Calculated properties

## RuPdP (F-43m), Au substituting for Pd, 1 in 8
LAK results
N(E) within ~0.4 eV of EF: 0.384 states/eV per atom

## tetragonal BaAg2Ge2 (barium silver germanide) (I4/mmm), (100) facet, 6.8 Å thick film
DFT (r2SCAN) results
N(E) within ~0.2 eV of EF: 0.416 states/eV per atom

## Al5P2As2Sb (R3m), (11-20) surface, 4.0 Å film
hybrid DFT (HSE06) results
theoretical minimum direct band gap: 2.639 eV

## hexagonal intermetallic CoCu2 (P-6m2), (11-20) facet, 3.7 Å thick film
hybrid DFT (HSE06) results
remark: doubtful
spin polarization near EF: 7.33 %

## tetragonal intermetallic Ni8Cu (I4/mmm), neutral Cu-on-Ni antisite defect (next to 2 Cu and 10 Ni), 27 atoms/cell
DFT (r2SCAN) results
avg. 1NN radial relaxation around the defect (+ outward, − inward): 0.010 Å
max. displacement of host atoms: 0.020 Å

## rhombohedral Nb3Mo3PbGe (niobium molybdenum lead germanide) (R3)
hybrid DFT (HSE06) results
V/N: 16.8 A^3/atom

## intermetallic InSnBi, (100) surface slab, approximately 9 Å thick, with Tl on the outermost In sites
DFT (PBEsol) results
WF: 3.96 eV

## alpha-SnS (Pnma), Mo substituting for Sn, 1 in 16
r2SCAN+rVV10 results
remark: doubtful: it includes the strain energy of another functional's geometry
substitution energy E_sub: 1.97 eV

## tetragonal intermetallic HfZr4Zn3 (P4/mmm), Ti substituting for Zr (next to 4 Hf, 4 Zn and 4 Zr), 1-in-16 replacement
r2SCAN+SOC results
N(E) within ~0.4 eV of EF: 0.759 states/eV per atom

## tetragonal intermetallic HfRh2Co (P4/mmm), neutral Co-on-Hf antisite defect, 32 atoms/cell
DFT (r2SCAN) results
avg. 1NN radial relaxation around the defect (+ outward, − inward): -0.071 Å
max. displacement of host atoms: 0.097 Å

## orthorhombic Sr2IrO3 (strontium iridium oxide) (Immm), (100) facet, 7.3 Å thick film
HSEsol results
remark: doubtful: it includes the strain energy of another functional's geometry
surface energy: 1.18 J/m2

## monoclinic Si5CGe4 (Cm), (010) facet, 3.7 Å thick film
N12-SX results
theoretical minimum direct band gap: 1.576 eV

## fct CoPt
DFT (r2SCAN) results
N(E) within ~0.4 eV of EF: 0.831 states/eV per atom
spin polarization near EF: -64.23 %
largest local magnetic moment (spin contribution): 2.170 μB
measured: ordered moment = 1.7 μB (for Co, on a powder)

## monoclinic ordered Ba0.5Ca0.5Al2O4 (Pm)
hybrid DFT (HSE06) results
crystal density: 4.354 g/cm3
avg. NN distance rNN: 1.965 Å
lattice constant a: 5.632 Å
lattice parameter b: 3.829 Å
cell parameter along the c axis: 7.452 Å
β (conventional cell): 101.2 °

## monoclinic ordered CsBr0.6I0.4 (C2/m), S substituting for I, 1-in-6 replacement
DFT (r2SCAN) results
total spin moment per cell: 1 μB
largest local magnetic moment (spin contribution): 0.923 μB

## HgZn4Se2Te3 (R3m), (11-20) surface, 6.3 Å film
EV93 results
electron affinity χ: 3.28 eV

## monoclinic CaHOAt (C2/m), Se substituting for At, 1-in-8 replacement
DD-RSH-CAM results
theoretical largest gap near EF: 2.562 eV
theoretical highest occupied to lowest unoccupied eigenvalue gap: 0.000 eV

## BaSbAs2 (C2/m), In substituting for Sb, 1 in 8
hybrid DFT (HSE06) results
substitution energy E_sub: 0.63 eV

## tetragonal intermetallic V4CrCo (P4/mmm)
r2SCAN+rVV10 results
theoretical band-gap energy: 0.00 eV

## Y2NO (R-3m), (11-20) surface, 10.2 Å film
hybrid DFT (HSE06) results
remark: doubtful: it includes the strain energy of another functional's geometry
surface energy: 1.87 J/m2

## trigonal Mg3Cd2HgS6 (magnesium cadmium mercury sulfide) (P3m1), Au substituting for Hg, 1-in-4 replacement
hybrid DFT (HSE06) results
remark: doubtful: it includes the strain energy of another functional's geometry
substitution energy E_sub: 1.63 eV

## trigonal TiCo6Si6 (titanium cobalt silicide) (P-31m), Sb substituting for Si (site 1 of 3), 1-in-18 replacement
PET-OMat-S (machine-learned potential) results
substitution energy E_sub: 2.28 eV

## tetragonal LaYCu2O2Te2 (P4mm), P substituting for Te (site 2 of 2), 1-in-8 replacement
hybrid DFT (HSE06) results
theoretical largest gap near EF: 1.850 eV
theoretical highest occupied to lowest unoccupied eigenvalue gap: 0.000 eV

## In6N5As (P31m), neutral As-on-In antisite (site 1 of 3), 36-atom cell, from the pure elements
MS-B86bl results
remark: doubtful: it includes the strain energy of another functional's geometry
defect formation enthalpy ΔHf: 1.96 eV

## V2WGe6 (C222)
DFT (LDA) results
remark: doubtful: it includes the strain energy of another functional's geometry
ΔEf: -0.17 eV per atom

## triclinic ordered Cu2Zn0.5Cd0.5GeS2Te2 (P1)
hybrid DFT (HSE06) results
remark: doubtful: it includes the strain energy of another functional's geometry
enthalpy of mixing ΔH_mix from the C2 end members Cu2CdGeS2Te2 and Cu2ZnGeS2Te2: 3.834 meV per atom

## tetragonal intermetallic CaLa2Zn3 (P4/mmm), neutral Zn vacancy (next to 8 La), 24 atoms/cell
DFT (PBEsol) results
N(E) within ~0.4 eV of EF: 0.876 states/eV per atom

## monoclinic AlNbO4, Hf substituting for Al, 25% Hf-doped
hybrid DFT (HSE06) results
theoretical largest gap near EF: 3.785 eV
theoretical highest occupied to lowest unoccupied eigenvalue gap: 0.872 eV
total spin moment per cell: 1 μB
largest local magnetic moment (spin contribution): 0.692 μB

## Ge4SSe2Te (Pm), sheet, 3 layers
r2SCAN+rVV10+SOC results
cleaving energy: 0.49 J/m2

## Pt3Se4Te2, Bi substituting for Pt (next to 3 Se and 3 Te) in a sheet, 1-in-9 replacement
DFT (r2SCAN) results
lattice constant a: 3.814 Å
lattice parameter b: 19.86 Å
thickness between the outermost atoms: 3.059 Å
average bond length at the dopant site (6 nearest neighbors): 2.920 Å
ΔA_atom/A_atom: 1.016 %

## monoclinic Rb2PtTe2 (rubidium platinum telluride) (C2/m), Bi substituting for Pt, 1-in-7 replacement
r2SCAN+rVV10 results
remark: doubtful: it includes the strain energy of another functional's geometry
substitution energy E_sub: 1.11 eV

## In6Al2P5Sb3 (Pm)
HSE03 results
theoretical highest occupied to lowest unoccupied eigenvalue gap: 0.094 eV